rock-salt ScN in Fm-3m, -0.5% biaxial strain in the (001) plane by PBEsol → atomic volume 11 Å^3/atom [expt.: unstrained ScN (Fm-3m): volume 11.46 Å³/atom (diffraction)]
Al₅AgNi₂Co₂ in P2/m, at 4 GPa by r2SCAN → calculated energy band gap 0.0 eV
Cu₂Mo in I4/mmm by MACE-MPA-0 (machine-learned potential) → bulk modulus 169 GPa
ordered Sr₂Sn₀.₇₅Ge₀.₂₅P₂ in P1 by PET-OMat-S (machine-learned potential) → frequency of the lowest Γ-point optical mode (negative values denote imaginary frequencies) 42.83 1/cm
ScMo2AlIn3 in Cm by r²SCAN+D3(BJ) → N(E) within ~0.4 eV of EF 0.524 states/eV per atom
Zr₆CSb in R3̄ by r2SCAN → bulk modulus 112 GPa
Ba2MnZnO2SeS in P3m1, spins ferromagnetic by PBEsol → magnetic moment per atom 0.6 μB/atom
PbAgLa in P6₃mc by OFR2 → N(E) within ~0.2 eV of EF 0.187 states/eV per atom
ScInGaNiO6 in R3 by HSE06 → calculated energy band gap 0.0 eV
C6H5FN2O2 in P21/c by HSE06+D3 → unit-cell edge length a 5.630 Å, b-axis length 15.50 Å, c-axis length 7.188 Å, mass density 1.666 g/cm³, mean NN distance 1.179 Å, lattice angle β of the conventional cell 97.06 deg [expt.: a = 5.657, b = 15.482, c = 7.165 Å (single crystal, 120 K, single-crystal X-ray diffraction, on the paper's own axes)]
GaNi₂Ru in P4/mmm by LDA (remark: doubtful) → magnetic moment per atom 0.0 μB/atom
RuWV₄ in P4/mmm by r2SCAN → atomic volume 14 Å^3/atom